HfTiO4 (space group I41md); GGA-PBEsol (remark: doubtful: two programs disagree under PBEsol; without LO-TO splitting); highest optical phonon frequency at Γ 798 cm^-1
Mg4Sb2O (space group I4/mmm); LDA (remark: without LO-TO splitting); highest optical phonon frequency at Γ 363 cm^-1
AsP (space group P-3m1); HSE06+D3(BJ) (remark: without LO-TO splitting); highest optical phonon frequency at Γ 437 cm^-1
ordered In0.4Ga0.6P0.6As0.4 (space group R3m), +1.5% biaxial strain parallel to (11-20); r²SCAN (remark: without LO-TO splitting); highest optical phonon frequency at Γ 356 cm^-1
IrRb4O4 (space group C2/m); MACE-MPA-0 (machine-learned potential) (remark: without LO-TO splitting); highest optical phonon frequency at Γ 628 cm^-1
hexagonal-diamond Ge (space group P63/mmc), +1% [1-100] uniaxial strain; MACE-MPA-0 (machine-learned potential) (remark: without LO-TO splitting); highest optical phonon frequency at Γ 274 cm^-1; vs experiment: unstrained Ge (4-layer polytype, P63/mmc): highest zone-centre phonon = 299 cm⁻¹ (powder, Raman)
GaBAsSb (space group Pmm2); GGA-PBEsol (remark: without LO-TO splitting); highest optical phonon frequency at Γ 558 cm^-1
MgTe (space group P42/mnm), 1 GPa; LDA (remark: without LO-TO splitting); highest optical phonon frequency at Γ 285 cm^-1
SrRa3O4 (space group Cmmm); r²SCAN (remark: without LO-TO splitting); highest optical phonon frequency at Γ 408 cm^-1
SnAu4Sb (space group P4mm); MACE-MPA-0 (machine-learned potential) (remark: without LO-TO splitting); highest optical phonon frequency at Γ 112 cm^-1
NO2 (space group P-1), 2 GPa; SevenNet-l3i5+D3(BJ) (machine-learned potential) (remark: without LO-TO splitting); highest optical phonon frequency at Γ 1836 cm^-1; vs experiment: NO2 (Im-3) at ambient pressure: highest zone-centre phonon = 1724 cm⁻¹ (Raman)
chalcopyrite InCuSe2 (space group I-42d); GGA-PBEsol (remark: without LO-TO splitting); highest optical phonon frequency at Γ 211 cm^-1; vs experiment: highest zone-centre phonon = 212 cm⁻¹ (unpolarised far-infrared reflectivity)
Sn3FeRe2 (space group Cmmm); HSE (remark: doubtful; without LO-TO splitting); highest optical phonon frequency at Γ 277 cm^-1
SrNi2As2 (space group I4/mmm), +1.5% biaxial strain in the (100) plane; HSE (remark: without LO-TO splitting); highest optical phonon frequency at Γ 230 cm^-1
ordered Fr3TeSe0.5S0.5 (space group P3); PET-MAD-S 1.6 (machine-learned potential) (remark: without LO-TO splitting); highest optical phonon frequency at Γ 245 cm^-1
ordered Ta0.5Nb0.5As0.5P0.5 (space group Pmm2); PET-OMAD-S (machine-learned potential) (remark: without LO-TO splitting); highest optical phonon frequency at Γ 372 cm^-1
Zn2BaN2 (space group P-3m1); BEEF-vdW (remark: without LO-TO splitting); highest optical phonon frequency at Γ 436 cm^-1
Lu4C2SSe (space group P-6m2); GGA-PBEsol (remark: without LO-TO splitting); highest optical phonon frequency at Γ 541 cm^-1
ordered InP0.75Sb0.25 (space group R3m); GFN1-xTB (tight binding) (remark: without LO-TO splitting); highest optical phonon frequency at Γ 337 cm^-1
L21 Ru2VSi; vdW-DF-cx (remark: not the ground state; without LO-TO splitting); highest optical phonon frequency at Γ 307 cm^-1
Pt4VMnMo2 (space group Cmmm); r²SCAN (remark: doubtful; without LO-TO splitting); highest optical phonon frequency at Γ 266 cm^-1
CsNa2BN2 (space group I4/mmm); PET-MAD-S 1.6 (machine-learned potential) (remark: without LO-TO splitting); highest optical phonon frequency at Γ 1636 cm^-1
HgMg5O6 (space group C2/m); r²SCAN (remark: without LO-TO splitting); highest optical phonon frequency at Γ 587 cm^-1
HfTlKF6 (space group P312); PET-MAD-S 1.6 (machine-learned potential) (remark: without LO-TO splitting); highest optical phonon frequency at Γ 565 cm^-1
Ti6ZnSb2 (space group P-62m); GGA-PBEsol (remark: without LO-TO splitting); highest optical phonon frequency at Γ 306 cm^-1
wurtzite BeTe (space group P63mc); GFN1-xTB (tight binding) (remark: without LO-TO splitting); highest optical phonon frequency at Γ 652 cm^-1; vs experiment: BeTe (F-43m): highest zone-centre phonon = 461 cm⁻¹ (film, Raman scattering)
CaMgTe2 (space group P4/mmm); HISS (remark: without LO-TO splitting); highest optical phonon frequency at Γ 202 cm^-1
Sn2PtS2Se4 (space group P3m1); rVV10 (remark: doubtful: differences from other cells or methods may come from unequal k-meshes, smearings or other settings; without LO-TO splitting); highest optical phonon frequency at Γ 287 cm^-1
CsLuSe2 (space group P-3m1); r²SCAN (remark: without LO-TO splitting); highest optical phonon frequency at Γ 170 cm^-1
CdK2Br2Cl2 (space group C2/m), -1.5% biaxial strain parallel to (001); LDA (remark: without LO-TO splitting); highest optical phonon frequency at Γ 238 cm^-1
ScK2O6Cl (space group Fm-3m); GGA-PBEsol (remark: without LO-TO splitting); highest optical phonon frequency at Γ 706 cm^-1
ZnPd (space group C2/m); GGA-PBEsol (remark: without LO-TO splitting); highest optical phonon frequency at Γ 229 cm^-1